First-principles data

1. ordered BaCa4Zn0.5Cd0.5 (I4/mmm, #139): MACE-MPA-0 (machine-learned potential) B_0 17 GPa
2. ordered GaP0.6As0.4 (Cm, #8), at a pressure of 2 GPa: DFT (PBEsol) (remark: without LO-TO splitting) ω_max(Γ) 379 1/cm
3. PtNa2Se2 (Cmc2_1, #36), uniaxial [010] strain of +2.4%: DFT (PBEsol) mean atomic volume 22.5 Å³/atom
4. ordered Mg0.8Hg0.2Se0.4Te0.6 (Imm2, #44): DFT (PBEsol) (remark: without LO-TO splitting) ω_max(Γ) 290 1/cm
5. Al2GaAs3 (P31m, #157): r2SCAN meta-GGA calculated bandgap energy 1.60 eV
6. VMnIrPt (Pmmm): DFT (PBEsol) (remark: doubtful) ν_VRH 0.226, isotropic aggregate V_P 5.628 km/s, polycrystalline transverse sound velocity 3.351 km/s, Debye temperature Θ_D from the average sound velocity 466.7 K
7. GaAlBaSe4 (Ama2, #40), uniaxial [001] strain of -3%: DFT (PBEsol) calculated minimum vertical band gap 2.415 eV
8. inverse Heusler GaCoTi2: DFT (PBEsol) density of states within about 0.2 eV of the Fermi energy 0.889 states/eV per atom, average v_F 1.506 10⁵ m/s, spin polarization P close to the Fermi level 97.81 %, maximum spin magnetic moment on a single atom 1.142 μ_B
9. bismuth oxyselenide (I4/mmm, #139), uniaxial [001] strain of +1%: DFT (PBEsol) wavenumber of the lowest-lying optical phonon at the Brillouin zone centre (negative if imaginary) 53.35 1/cm, average lattice thermal conductivity at 300 K 2.605 W/m-K, c-axis lattice thermal conductivity at 300 K 1.343 W/m-K, average lattice thermal conductivity of the isotopically pure crystal at 300 K 2.621 W/m-K [measured: unstrained Bi2O2Se (I4/mmm): thermal conductivity = 1 W/(m K) (polycrystal, 295 K, measured total); unstrained Bi2O2Se (I4/mmm): thermal conductivity = 0.92 W/(m K) (single crystal, along c, 300 K, frequency-domain thermoreflectance)]
10. ordered GeS0.8Te0.2 (C2/m, #12): HSEsol calculated minimum vertical band gap 0.214 eV
11. RbClF6 (R-3m), on the lattice of RbBrF6: HSE06 hybrid DFT calculated minimum vertical band gap 4.560 eV
12. TaTl3S4 (I-43m, #217): r2SCAN meta-GGA formation energy from the elements -0.82 eV/atom